Calculated properties

When Rh15MnNi8O32 (P1, #1) is calculated with r2SCAN+U (remark: the magnetic order is undecided), the maximum local moment m_max is 3.41 Bohr magnetons, the magnetic polarization J is 0.08 T and the energy change from FM to the most stable non-FM ordering is -9 meV per magnetic atom.
We ran r2SCAN on Fe8Mn (I4/mmm, #139) and found that its maximum local moment m_max is 3.56 Bohr magnetons, its magnetic polarization J is 1.84 T, its spin polarization ratio at the Fermi energy (absolute value) is 54 % and its energy change from FM to the most stable non-FM ordering is -14 meV per magnetic atom.
When ZnZr63 (Im-3m, #229) is calculated with r2SCAN (remark: the magnetic order is undecided), the maximum local moment m_max is 0.31 Bohr magnetons, the magnetic polarization J is 0.01 T and the spin polarization ratio at the Fermi energy (absolute value) is 4 %.
We ran HSE06 on EuO (Fm-3m, #225) and found that its maximum local moment m_max is 6.78 Bohr magnetons, its magnetic polarization J is 2.43 T and its energy change from FM to the most stable non-FM ordering is 22 meV per magnetic atom. Experimentally, it has an ordered moment of 6.9 μB (rock salt, for Eu) and a saturation magnetisation of 2.413 T (NaCl type).
When V4TlO10 (C2/m, #12) is calculated with r2SCAN (remark: the magnetic order is undecided), the maximum local moment m_max is 0.24 Bohr magnetons, the magnetic polarization J is 0.00 T, the spin polarization ratio at the Fermi energy (absolute value) is 0.00 % and the energy change from FM to the most stable non-FM ordering is -1 meV per magnetic atom.
When Zr8Hf7MnO32 (Fmm2, #42) is calculated with r2SCAN (remark: the magnetic order is undecided), the maximum local moment m_max is 2.54 Bohr magnetons, the magnetic polarization J is 0.06 T and the energy change from FM to the most stable non-FM ordering is 0.0 meV per magnetic atom.
We ran r2SCAN+U on FeLiSi4O10 (P2/c, #13) (remark: the magnetic order is undecided) and found that its maximum local moment m_max is 3.83 Bohr magnetons, its magnetic polarization J is 0.26 T and its energy change from FM to the most stable non-FM ordering is -1 meV per magnetic atom.
We ran r2SCAN on Y6In2O (P-3m1) and found that its maximum local moment m_max is 0.17 Bohr magnetons, its magnetic polarization J is 0.18 T and its spin polarization ratio at the Fermi energy (absolute value) is 36 %.
When Co2CaAs2 (I4/mmm, #139) is calculated with r2SCAN+rVV10, the maximum local moment m_max is 0.84 Bohr magnetons, the magnetic polarization J is 0.23 T, the spin polarization ratio at the Fermi energy (absolute value) is 16 % and the energy change from FM to the most stable non-FM ordering is 8 meV per magnetic atom. As measured, it has an ordered moment of 0.37 μB (for Co, 10 K, saturation magnetisation).
When Ni23Zr6 (Fm-3m, #225) is calculated with r2SCAN+rVV10 (remark: the magnetic order is undecided), the maximum local moment m_max is 0.37 Bohr magnetons, the magnetic polarization J is 0.13 T, the spin polarization ratio at the Fermi energy (absolute value) is 38 % and the energy change from FM to the most stable non-FM ordering is 4 meV per magnetic atom.
We ran r2SCAN+rVV10 on IrSn7Ag16Te8S16 (Fmm2, #42) and found that its maximum local moment m_max is 0.26 Bohr magnetons, its magnetic polarization J is 0.00 T and its energy change from FM to the most stable non-FM ordering is -8 meV per magnetic atom.
When CrAg8Sb7S8 (P1, #1) is calculated with r2SCAN+rVV10 (remark: the magnetic order is undecided), the maximum local moment m_max is 2.89 Bohr magnetons, the magnetic polarization J is 0.06 T and the energy change from FM to the most stable non-FM ordering is 0.0 meV per magnetic atom.
We ran r2SCAN on Sn2Co21B6 (Fm-3m, #225) and found that its maximum local moment m_max is 2.13 Bohr magnetons, its magnetic polarization J is 1.08 T, its spin polarization ratio at the Fermi energy (absolute value) is 51 % and its energy change from FM to the most stable non-FM ordering is 25 meV per magnetic atom. When it is measured, the saturation moment per atom is 0.514 μB (tau (Cr23C6 type), per Co atom, extrapolated to 0 K and infinite field).
When AgSi31B16P16 (C2, #5) is calculated with r2SCAN, the maximum local moment m_max is 0.10 Bohr magnetons and the magnetic polarization J is 0.01 T.
We ran r2SCAN on Fe4NbTi (P-3m1, #164) and found that its maximum local moment m_max is 2.65 Bohr magnetons, its magnetic polarization J is 1.15 T and its spin polarization ratio at the Fermi energy (absolute value) is 31 %.
When Ni2Te4Br (Cmcm, #63) is calculated with r2SCAN+rVV10 (remark: the magnetic order is undecided), the maximum local moment m_max is 0.44 Bohr magnetons, the magnetic polarization J is 0.07 T, the spin polarization ratio at the Fermi energy (absolute value) is 53 % and the energy change from FM to the most stable non-FM ordering is 4 meV per magnetic atom.
When V5Se4S4 (C2/m, #12) is calculated with r2SCAN+rVV10, the maximum local moment m_max is 1.82 Bohr magnetons, the magnetic polarization J is 0.44 T and the energy change from FM to the most stable non-FM ordering is 5 meV per magnetic atom.
When VGa24In7N32 (P-43m, #215) is calculated with r2SCANh (remark: the magnetic order is undecided), the maximum local moment m_max is 1.49 Bohr magnetons and the magnetic polarization J is 0.03 T.
When IrIn6O12 (R-3, #148) is calculated with r2SCAN, the maximum local moment m_max is 1.14 Bohr magnetons, the magnetic polarization J is 0.00 T and the energy change from FM to the most stable non-FM ordering is -5 meV per magnetic atom.
We ran r2SCAN on Nb24PdLa7O72 (P1, #1) (remark: the magnetic order is undecided) and found that its maximum local moment m_max is 0.44 Bohr magnetons and its magnetic polarization J is 0.01 T.
When AlGa2Fe6 (P-3m1, #164) is calculated with r2SCAN, the maximum local moment m_max is 2.76 Bohr magnetons, the magnetic polarization J is 1.56 T, the spin polarization ratio at the Fermi energy (absolute value) is 36 % and the energy change from FM to the most stable non-FM ordering is 40 meV per magnetic atom.
We ran r2SCAN on NpRu6Ga5 (Cmmm) and found that its maximum local moment m_max is 2.35 Bohr magnetons, its magnetic polarization J is 0.09 T, its spin polarization ratio at the Fermi energy (absolute value) is 26 % and its energy change from FM to the most stable non-FM ordering is 12 meV per magnetic atom.
We ran r2SCAN on Sc7Sb2Te2 (Imm2, #44) and found that its maximum local moment m_max is 0.43 Bohr magnetons, its magnetic polarization J is 0.00 T, its spin polarization ratio at the Fermi energy (absolute value) is 0.00 % and its energy change from FM to the most stable non-FM ordering is -29 meV per magnetic atom.
When CeFe4Al8 (I4/mmm) is calculated with r2SCAN, the maximum local moment m_max is 2.13 Bohr magnetons, the magnetic polarization J is 0.02 T and the spin polarization ratio at the Fermi energy (absolute value) is 1 %.